{"formula": "CdI2-type vanadium ditelluride", "case": "uniaxial [0001] strain of -0.5%", "xc": "rev-vdW-DF2", "density of states within about 0.2 eV of the Fermi level [states/eV per atom]": 0.744, "mean Fermi velocity [10⁵ m/s]": 2.849, "spin polarisation near the Fermi level [%]": 7.56, "largest spin moment on one atom [μB]": 0.793, "orbital moment of the most magnetic element [μB]": -0.010, "energy relative to the unstrained cell [meV/atom]": 0.046}
{"formula": "Cu8Ti3", "sg": "C2/m", "xc": "r2SCAN meta-GGA", "formation energy [eV/atom]": -0.1}
{"formula": "Ga2Al2NP3", "sg": "P3m1", "case": "+3% uniaxial strain along [0001]", "xc": "HSE06 hybrid DFT", "volume [Å³/atom]": 18}
{"formula": "ZnN4H8Cl2", "sg": "C2/m", "xc": "DD-r2SCANH", "onset of strong absorption (10 per μm) [eV]": 8.788, "reflectance at 589 nm [%]": 5.849, "refractive index at 589 nm": 1.638, "extinction coefficient at 589 nm": 0.000, "refractive index at 193 nm": 1.781, "extinction coefficient at 193 nm": 0.000}
{"formula": "InWN3", "sg": "Pmc21", "xc": "HSE06 hybrid DFT", "calculated band gap [eV]": 1.7}
{"formula": "Rb2FeSe2O6", "sg": "No. 166", "case": "in the K2FeSe2O6 lattice", "xc": "HSE06 hybrid DFT", "largest spin moment on one atom [μB]": 3.685}
{"formula": "Sc6CuGa2", "sg": "No. 189", "xc": "MACE-MPA-0 (machine-learned potential)", "volume [Å³/atom]": 21}
{"formula": "Co4Au5", "sg": "No. 139", "case": "ferromagnetic order", "xc": "DFT (PBEsol)", "density of states within about 0.4 eV of the Fermi level [states/eV per atom]": 1.107, "spin polarisation near the Fermi level [%]": -73.95, "largest spin moment on one atom [μB]": 1.813}
{"formula": "TiPt3Li2", "sg": "No. 65", "xc": "r2SCAN+SOC", "volume [Å³/atom]": 14}
{"formula": "KLaI4", "sg": "No. 123", "xc": "r2SCAN meta-GGA", "elastic constant C33 [GPa]": 28.21, "elastic constant C44 [GPa]": 3.77, "Poisson's ratio (Hill average)": 0.321, "longitudinal speed of sound in a polycrystal [km/s]": 2.649, "transverse speed of sound in a polycrystal [km/s]": 1.361, "elastic Debye temperature [K]": 129.0}
{"formula": "C6H12N2S4", "sg": "No. 2", "case": "P = 4 GPa", "xc": "HSE06+D3(BJ)", "calculated smallest direct gap [eV]": 1.113, "hole mass (harmonic mean over directions) [m_e]": 1.274}
{"formula": "wurtzite zinc(II) oxide", "sg": "No. 186", "case": "-1.2% (10-10) biaxial strain", "xc": "PET-OMat-S+D3(BJ) (machine-learned potential)", "volume [Å³/atom]": 12, "experiment": "unstrained ZnO (P63mc): volume = 11.90 Å³/atom (293 K, diffraction)"}
{"formula": "ErAgS2", "sg": "No. 109", "xc": "DFT (PBEsol)", "magnetic moment [μB/atom]": 0.7}
{"formula": "AgAuAl2S4", "sg": "No. 17", "xc": "r2SCAN0", "calculated smallest direct gap [eV]": 3.314}
{"formula": "KAg3ZrSe2S2", "sg": "No. 35", "case": "+3% (001) biaxial strain", "xc": "DFT (PBEsol)", "hole mass (harmonic mean over directions) [m_e]": 0.812, "energy relative to the unstrained cell [meV/atom]": 9.206, "mean in-plane stress, positive in tension [GPa]": 1.864}
{"formula": "Ba3SSe2", "sg": "No. 164", "xc": "DFT (PBEsol)", "electron effective mass [m_e]": 0.41}